Crystal; Symmetry; Method; Remark; Result; experiment
trigonal As₂Ga₃Sb; P3m1, trigonal; r²SCAN; -; "C44 36.54 GPa; Poisson's ratio (Hill) 0.238; Vickers hardness predicted by an empirical model 6.071 GPa; speed of sound (longitudinal, polycrystalline) 4.667 km/s; polycrystalline shear wave velocity 2.738 km/s; Debye temperature ΘD from the average sound velocity 309.9 K"; -
tetragonal AsB₂In₂Sb₃; P4̄m2, tetragonal; PET-OMAD-S (machine-learned potential); -; "C44 26.03 GPa; Poisson's ratio (Hill) 0.331; Vickers hardness predicted by an empirical model 3.892 GPa; speed of sound (longitudinal, polycrystalline) 4.120 km/s; polycrystalline shear wave velocity 2.071 km/s; Debye temperature ΘD from the average sound velocity 240.1 K"; -
hexagonal Mo₃Ru₄Ti; P6̄m2, hexagonal; MACE-MPA-0 (machine-learned potential); -; "C44 32.48 GPa; Poisson's ratio (Hill) 0.401; speed of sound (longitudinal, polycrystalline) 5.287 km/s; polycrystalline shear wave velocity 2.148 km/s; Debye temperature ΘD from the average sound velocity 295.4 K"; -
hcp Ca; -; PET-OMAD-S (machine-learned potential); -; "C44 7.43 GPa; maximum zone-centre vibrational frequency of the computational cell 155.2 cm^-1; Poisson's ratio (Hill) 0.306; speed of sound (longitudinal, polycrystalline) 4.170 km/s; polycrystalline shear wave velocity 2.204 km/s; Debye temperature ΘD from the average sound velocity 213.3 K"; "Ca (Fm-3m): Poisson's ratio = 0.3 (polycrystal, 298 K), longitudinal speed of sound = 4.39 km/s, transverse speed of sound = 2.49 km/s; Ca (phase not stated): Debye temperature = 230 K (average value)"
Nb3Co2Mg3; P-62m; PET-OMat-S (machine-learned potential); -; "C44 62.90 GPa; Poisson's ratio (Hill) 0.298; speed of sound (longitudinal, polycrystalline) 5.797 km/s; polycrystalline shear wave velocity 3.111 km/s; Debye temperature ΘD from the average sound velocity 404.1 K"; -
hexagonal MoP₄TaW₂; P6̄m2, hexagonal; PET-OMat-S (machine-learned potential); -; "C44 179.4 GPa; Poisson's ratio (Hill) 0.232; speed of sound (longitudinal, polycrystalline) 6.138 km/s; polycrystalline shear wave velocity 3.624 km/s; Debye temperature ΘD from the average sound velocity 485.9 K"; -
tetragonal ordered AlP₀.₂₅As₀.₅Sb₀.₂₅; P4̄2m, tetragonal; PET-OMAD-S (machine-learned potential); -; "C44 45.32 GPa; Poisson's ratio (Hill) 0.275; Vickers hardness predicted by an empirical model 5.269 GPa; speed of sound (longitudinal, polycrystalline) 5.588 km/s; polycrystalline shear wave velocity 3.114 km/s; Debye temperature ΘD from the average sound velocity 359.5 K"; -
tetragonal CaCdK₂Sb₂; P4̄m2, tetragonal; PET-OMat-S (machine-learned potential); -; "C44 9.18 GPa; Poisson's ratio (Hill) 0.256; speed of sound (longitudinal, polycrystalline) 3.124 km/s; polycrystalline shear wave velocity 1.788 km/s; Debye temperature ΘD from the average sound velocity 180.0 K"; -
rhombohedral Al₂CuRu; R3m, rhombohedral; PET-OMat-S (machine-learned potential); -; "C44 58.51 GPa; Poisson's ratio (Hill) 0.299; speed of sound (longitudinal, polycrystalline) 5.755 km/s; polycrystalline shear wave velocity 3.080 km/s; Debye temperature ΘD from the average sound velocity 423.9 K"; -
PdSn2; Fm-3m; HSE06; -; "C44 23.51 GPa; Poisson's ratio (Hill) 0.378; speed of sound (longitudinal, polycrystalline) 3.810 km/s; polycrystalline shear wave velocity 1.688 km/s; Debye temperature ΘD from the average sound velocity 200.8 K"; PdSn2 (tetragonal, I41/acd): Debye temperature = 172.2 K (calorimetric, low-temperature heat capacity)
tetragonal Ca₈LiPd₃; P422, tetragonal; MACE-MPA-0 (machine-learned potential); -; "C44 11.84 GPa; Poisson's ratio (Hill) 0.286; speed of sound (longitudinal, polycrystalline) 3.938 km/s; polycrystalline shear wave velocity 2.155 km/s; Debye temperature ΘD from the average sound velocity 231.5 K"; -
tetragonal CuMoTi₂; P4/mmm, tetragonal; PET-OMat-S (machine-learned potential); -; "C44 23.76 GPa; Poisson's ratio (Hill) 0.378; speed of sound (longitudinal, polycrystalline) 5.205 km/s; polycrystalline shear wave velocity 2.308 km/s; Debye temperature ΘD from the average sound velocity 312.6 K"; -
trigonal ordered In₀.₂₅Ga₀.₇₅Te₀.₇₅Se₀.₂₅; P3m1, trigonal; rVV10; -; "C44 7.81 GPa; Poisson's ratio (Hill) 0.272"; -
cubic CoCuGaSc; F4̄3m, cubic; PBEsol; -; "C44 68.73 GPa; ħω_p (directional average) 4.674 eV; direction-averaged resistivity scaling figure of merit (ρ0λ) 8.962 10⁻¹⁶ Ω m²; Poisson's ratio (Hill) 0.346; speed of sound (longitudinal, polycrystalline) 5.297 km/s; polycrystalline shear wave velocity 2.571 km/s"; -
rhombohedral Mo₃N₆NbTi₂; R3, rhombohedral; PET-OMat-S (machine-learned potential); -; "C44 216.7 GPa; Poisson's ratio (Hill) 0.252; speed of sound (longitudinal, polycrystalline) 8.459 km/s; polycrystalline shear wave velocity 4.870 km/s; Debye temperature ΘD from the average sound velocity 744.0 K"; -
tetragonal ordered Ga₀.₂Al₀.₈N; I4̄, tetragonal; PET-MAD-S 1.6 (machine-learned potential); -; "C44 186.0 GPa; Poisson's ratio (Hill) 0.230; Vickers hardness predicted by an empirical model 19.31 GPa; speed of sound (longitudinal, polycrystalline) 9.706 km/s; polycrystalline shear wave velocity 5.749 km/s; Debye temperature ΘD from the average sound velocity 862.2 K"; -
trigonal La₃LuS₆; P3m1, trigonal; PET-OMAD-S+D3(BJ) (machine-learned potential); doubtful: it relaxed to a cell whose proportions differ from the given one's by over 8%; "C44 29.79 GPa; Poisson's ratio (Hill) 0.368; speed of sound (longitudinal, polycrystalline) 3.974 km/s; polycrystalline shear wave velocity 1.817 km/s; Debye temperature ΘD from the average sound velocity 213.0 K"; -
trigonal KO₂Tl; P3̄m1, trigonal; SevenNet-0 (machine-learned potential); -; "C44 9.44 GPa; Poisson's ratio (Hill) 0.380; speed of sound (longitudinal, polycrystalline) 3.637 km/s; polycrystalline shear wave velocity 1.598 km/s; Debye temperature ΘD from the average sound velocity 210.5 K"; -
trigonal Al₂C₄Nb₃Ti₃; P3̄m1, trigonal; PET-MAD-S 1.6 (machine-learned potential); -; "C44 140.7 GPa; Poisson's ratio (Hill) 0.215; speed of sound (longitudinal, polycrystalline) 7.863 km/s; polycrystalline shear wave velocity 4.739 km/s; Debye temperature ΘD from the average sound velocity 660.9 K"; -
dreyerite (BiO₄V); -; r²SCAN; -; "C44 36.98 GPa; Poisson's ratio (Hill) 0.364; speed of sound (longitudinal, polycrystalline) 5.308 km/s; polycrystalline shear wave velocity 2.457 km/s; Debye temperature ΘD from the average sound velocity 339.0 K"; -
cubic H₆SnSr; Fm3̄m, cubic; PBEsol; -; "C44 4.01 GPa; Poisson's ratio (Hill) 0.318"; -
tetragonal CuNPdSr₂; P4/mmm, tetragonal; HSE06; -; "C44 23.73 GPa; Poisson's ratio (Hill) 0.261; speed of sound (longitudinal, polycrystalline) 4.463 km/s; polycrystalline shear wave velocity 2.538 km/s; Debye temperature ΘD from the average sound velocity 304.4 K"; -
trigonal Bi₂GaIn₂P; P3m1, trigonal; PET-OMat-S (machine-learned potential); -; "C44 16.17 GPa; Poisson's ratio (Hill) 0.298; speed of sound (longitudinal, polycrystalline) 3.146 km/s; polycrystalline shear wave velocity 1.687 km/s; Debye temperature ΘD from the average sound velocity 174.3 K"; -
hexagonal BHf₃Ni₂Rh₃; P6̄2m, hexagonal; MACE-MPA-0 (machine-learned potential); -; "C44 68.35 GPa; Poisson's ratio (Hill) 0.336; speed of sound (longitudinal, polycrystalline) 4.776 km/s; polycrystalline shear wave velocity 2.372 km/s; Debye temperature ΘD from the average sound velocity 324.8 K"; -
rhombohedral ordered Si₀.₅Ge₀.₁₂₅Sn₀.₃₇₅; R3, rhombohedral; MACE-MPA-0 (machine-learned potential); -; "C44 19.23 GPa; Poisson's ratio (Hill) 0.356; Vickers hardness predicted by an empirical model 2.255 GPa; speed of sound (longitudinal, polycrystalline) 3.756 km/s; polycrystalline shear wave velocity 1.776 km/s; Debye temperature ΘD from the average sound velocity 207.1 K"; -
tetragonal CdHg₂S₃; I4̄m2, tetragonal; PET-OMAD-S (machine-learned potential); -; "C44 23.84 GPa; Poisson's ratio (Hill) 0.383; speed of sound (longitudinal, polycrystalline) 3.436 km/s; polycrystalline shear wave velocity 1.497 km/s; Debye temperature ΘD from the average sound velocity 171.9 K"; -
tetragonal Hf₄Mo; I4/m, tetragonal; MACE-MPA-0 (machine-learned potential); -; "C44 38.19 GPa; Poisson's ratio (Hill) 0.375; speed of sound (longitudinal, polycrystalline) 3.585 km/s; polycrystalline shear wave velocity 1.602 km/s; Debye temperature ΘD from the average sound velocity 195.3 K"; -
trigonal ordered In₀.₂₅Ga₀.₆₂₅Al₀.₁₂₅P; P3m1, trigonal; GFN1-xTB (tight binding); -; "C44 27.71 GPa; Poisson's ratio (Hill) 0.290; Vickers hardness predicted by an empirical model 5.220 GPa; speed of sound (longitudinal, polycrystalline) 5.519 km/s; polycrystalline shear wave velocity 3.002 km/s; Debye temperature ΘD from the average sound velocity 350.2 K"; -
cubic InNbNi₂; Fm3̄m, cubic; PBEsol; -; "C44 87.49 GPa; ħω_p (directional average) 3.663 eV; direction-averaged resistivity scaling figure of merit (ρ0λ) 13.50 10⁻¹⁶ Ω m²; Poisson's ratio (Hill) 0.367; speed of sound (longitudinal, polycrystalline) 5.231 km/s; polycrystalline shear wave velocity 2.399 km/s"; -
hexagonal CGeNbTi; P6̄m2, hexagonal; PET-OMat-S (machine-learned potential); -; "C44 131.9 GPa; Poisson's ratio (Hill) 0.247; speed of sound (longitudinal, polycrystalline) 6.842 km/s; polycrystalline shear wave velocity 3.966 km/s; Debye temperature ΘD from the average sound velocity 544.2 K"; -
rhombohedral Al₃Ga₄N₇; R3m, rhombohedral; PET-OMat-S (machine-learned potential); -; "C44 128.3 GPa; Poisson's ratio (Hill) 0.209; speed of sound (longitudinal, polycrystalline) 8.412 km/s; polycrystalline shear wave velocity 5.099 km/s; Debye temperature ΘD from the average sound velocity 801.5 K"; -
trigonal InO₃Pb; P3̄1m, trigonal; MACE-MPA-0 (machine-learned potential); -; "C44 12.41 GPa; Poisson's ratio (Hill) 0.291; speed of sound (longitudinal, polycrystalline) 3.537 km/s; polycrystalline shear wave velocity 1.919 km/s; Debye temperature ΘD from the average sound velocity 237.9 K"; -